Calculated properties

According to HSE, Ge4SiSn (0 1 0) in Cm (8.2 Å film with H-terminated surfaces) has a CBM depth below vacuum of 3.1 eV.
According to r2SCAN+SOC, Na2Pb2S3 in C2/m has an average electron effective mass of 0.41 mₑ.
According to r²SCAN, LiNbO3-type MgO3Sn (11-20) (5.3 Å thick layer) has a surface energy per unit area of 1.7 J/m^2.
At the r2SCAN+rVV10 level, Al2GaInP4 (1 0 0) in I-42m (8.4 Å thick layer) shows an ionization energy of 5.6 eV.
At the SevenNet-l3i5 (machine-learned potential) level, Ag2Al4La3 in C2/m shows a ΔHf of -0.4 eV atom⁻¹.
According to GGA-PBEsol, CoNi2Ru in P-6m2 has an incompressibility of 253 GPa.
At the r²SCAN level, Sc substituting for Ca in CaV2O5 in P21/m (1 in 4) shows an a-axis length of 4.853 Å, a b of 3.522 Å, a c of 11.35 Å, an avg. dopant–NN distance (8 neighbors) of 2.288 Å and a volume change per atom of -2.553 %.
At the DFT-LDA level, F6TiZn in R-3 shows a calculated energy band gap of 4.3 eV.
At the HSE level, CaGaNi2 (10-10) in P6_3/mmc (10.6 Å thick layer) (remark: doubtful) shows a density of states within about 0.2 eV of the Fermi energy of 0.587 states/eV per atom.
According to vdW-DF3-opt1, AlCu6Li in P4/mmm has a density of states within about 0.4 eV of the Fermi energy of 0.298 states/eV per atom.
According to PET-OMat-S (machine-learned potential), Co4Ni3Pd8Pt in R3m has a modulus of rigidity (Hill average) of 68.84 GPa, an isotropic Young's modulus in the Voigt–Reuss–Hill (VRH) scheme of 182.6 GPa, an elastic stiffness c11 of 281.2 GPa, an elastic stiffness c12 of 127.9 GPa, an elastic stiffness c13 of 113.3 GPa and an elastic stiffness c33 of 301.3 GPa.
According to r2SCAN+rVV10, an isolated sheet of BiGe2Sb3Te8 in Pm (2-layer) (remark: doubtful) has a CBM depth below vacuum of 5.2 eV.
At the r²SCAN level, Pt_Ni (5-fold site) in Ge3Ni2Sc in Fmmm (1 out of 8) shows an a-axis length of 5.622 Å, a b of 5.623 Å, a c of 24.08 Å, an avg. dopant–NN distance (5 neighbors) of 2.437 Å and a volume change per atom of 2.521 %.
In experiments on bulk NNbO2Sr (perovskite, I4/mcm), the band gap is 1.8 eV (powder, UV-vis diffuse reflectance spectroscopy). At the HSE level, NNbO2Sr (1 0 0) in I4cm (11.1 Å thick layer) shows a calculated direct gap Eg,dir of 3.146 eV.
According to r²SCAN, TiZn6 (0001) in R-3m (13.8 Å thick layer) has a calculated energy band gap of 0.0 eV.
According to HSE, a neutral Ru vacancy in Zr2RuGa3 in P63/mmc (36-atom cell) has a density of states within about 0.4 eV of the Fermi energy of 0.532 states/eV per atom.
According to GGA-PBEsol, Ge4Ni3TlY2 in P-4m2 has a density of states within about 0.4 eV of the Fermi energy of 0.378 states/eV per atom.
According to HSE, the (10-10) surface of Hf2GaN in P63/mmc (13.8 Å film) has a density of states within about 0.2 eV of the Fermi energy of 0.380 states/eV per atom.
At the HSE level, a (010)-oriented slab of As2SSc3 (film thickness ~8 Å) shows a calculated energy band gap of 0.0 eV.
At the r²SCAN level, LaO3Y in Imma shows an a-axis length of 6.006 Å, a b of 8.672 Å and a c of 5.936 Å.
At the GGA-PBEsol level, a (100)-oriented slab of AuPdSb2Sn6 (about 12 Å thick, orientation given in the ordered crystal's axes, with indium in place of the outermost tin) shows a calculated energy band gap of 0.0 eV.
At the OFR2 level, CoSn in Pm-3m shows a magnetic moment per atom of 0.4 μB/atom.
At the HSE level, Ag8Au (1 0 0) in I4/mmm (8.6 Å thick layer) (remark: doubtful: it includes the strain energy of another functional's geometry) shows a surface energy per unit area of 0.9 J/m^2.
According to r²SCAN, Ru substituting for Ti in rock-salt TiC in Fm-3m (1 in 16) has an a-axis length of 4.322 Å, an avg. dopant–NN distance (6 neighbors) of 2.180 Å and a volume change per atom of -0.402 %.